With MS2, we obtain for sodium iridate (C2/m) an electronic density of states near the Fermi level (within about 0.4 eV) of 0.367 states/eV per atom, a spin polarization near the Fermi level of -56.99 % and a highest spin moment of any atom of 0.624 μ_B. When Na2IrO3 (C2/m) is measured, the ordered moment is 0.22 μB (for Ir, zigzag order, neutron diffraction).
With DFT-PBEsol, we obtain for Li4Mg4As3P (P-43m) a theoretical density of 2.776 g/cm³, an average nearest-neighbour interatomic distance of 2.626 Å, a lattice parameter a of 6.107 Å, a mean interatomic distance between phosphorus and its 8 nearest neighbouring atoms of 2.621 Å and a mean interatomic distance between arsenic and its 8 nearest neighbouring atoms of 2.652 Å.
With DFT-PBE, we obtain for WMo2(010) surface (Fmmm) (8.9 Å thick layer) an electronic density of states near the Fermi level (within about 0.2 eV) of 0.910 states/eV per atom.
With GLLB-SC, we obtain for GeBiSbTe4 (P21/m) an electron effective mass of 0.14 m_0.
With DFT-PBE, we obtain for thortveitite-type cadmium pyrovanadate(110) surface (16.6 Å thick layer) an average nearest-neighbour interatomic distance of 1.817 Å, a slab thickness d between the centres of the outermost atoms of 15.62 Å and a min. internuclear distance of 1.702 Å.
Calculations on neutral carbon in an interstitial position in AlB2-type titanium diboride (P6/mmm) (B-rich limit, 24-atom supercell) with PET-MAD-S 1.6 (machine-learned potential) yield an E_f of 5.62 eV.
Calculations on InGa3Al4N8 (P1) with DFT-PBE yield a theoretical density of 4.836 g/cm³, an average nearest-neighbour interatomic distance of 1.929 Å, a lattice parameter a of 6.116 Å, a lattice parameter b of 6.130 Å, a lattice constant c of 6.435 Å and a mean interatomic distance between gallium and its 4 nearest neighbouring atoms of 1.977 Å.
With DFT-PBEsol, we obtain for 4H hexagonal silver(0001) surface (4.7 Å thick layer) (remark: doubtful: the k-mesh, or the interpolation on it, may be too coarse) a surface energy σ of 1.00 J m⁻². When Ag (Fm-3m) is measured, the mean surface energy is 1.14 J/m² (crystal-vapor).
Calculations on GaAl2N3 (P3m1) with PBEsol0 yield a calculated widest DOS gap near the Fermi level EF of 4.940 eV and a calculated occupied-unoccupied gap of 4.940 eV. In experiments on GaAl2N3 (alloy, P63mc), the band gap is 4.87 eV (film, optical transmittance and reflectance).
With PBE+D3(BJ), we obtain for a nanosheet of NbSeSBr2 (C2/m) (layer count 2) an ionization energy of 5.41 eV.
With revTPSS, we obtain for Al5PAs3Sb(11-20) surface (R3m) (4.0 Å thick layer) an ionization energy of 5.70 eV.
With DFT-PBE, we obtain for MgZnHF3 (Cmcm) (remark: doubtful: it includes the strain energy of another functional's geometry) a ΔEf of -2.25 eV/atom.
Calculations on TaW (Cmmm) with DFT (LDA) yield an electronic density of states near the Fermi level (within about 0.2 eV) of 0.739 states/eV per atom and a Fermi-surface average of vF of 6.415 10⁵ m/s.
With DFT-PBEsol, we obtain for Ga2NAs(11-20) surface (R3m) (3.6 Å thick layer) an ionization energy of 5.49 eV.
With SevenNet-0 (machine-learned potential), we obtain for the (100) surface of SnGeO4 (Cmmm) (9.7 Å film) a surface energy σ of 1.02 J m⁻².
With MACE-MPA-0 (machine-learned potential), we obtain for TiGeSi(010) surface (C2/c) (16.7 Å thick layer) a surface energy σ of 1.45 J m⁻².
With DFT (LDA), we obtain for NiAs-type nickel bismuthide(10-10) surface (14.2 Å thick layer) (remark: doubtful: the k-mesh, or the interpolation on it, may be too coarse) an electronic density of states near the Fermi level (within about 0.2 eV) of 0.738 states/eV per atom.
Calculations on IrMoO5 (Amm2) with DFT-PBE (remark: without LO-TO splitting) yield a maximum zone-center phonon frequency (no LO-TO splitting) of 871 cm⁻¹.
With rev-vdW-DF2, we obtain for a nanosheet of 2H-molybdenum ditelluride (layer count 3) an electron effective mass of 0.53 m_0.
With SevenNet-0 (machine-learned potential), we obtain for MnFeIn4O8 (F-43m) (remark: not the ground state) a polycrystalline shear wave velocity of 2.579 km s⁻¹ and a Debye temperature from elastic constants of 362.1 K.
Calculations on Al3PN2(110) surface (Cmc21) (10.1 Å thick layer) with PBE0@PBE yield a calculated bandgap energy of 3.80 eV.
With DFT-r2SCAN, we obtain for TiNbSi4(010) surface (Amm2) (3.5 Å thick layer) a vacuum work function of 4.71 eV.
Calculations on RbYS2(11-20) surface (R-3m) (4.1 Å thick layer) with DFT-PBEsol yield an EA of 2.21 eV.
With DFT (LDA), we obtain for Sr2Pb2BiAs2Cl3 (Cm) a volume per atom of 28.2 A^3/atom.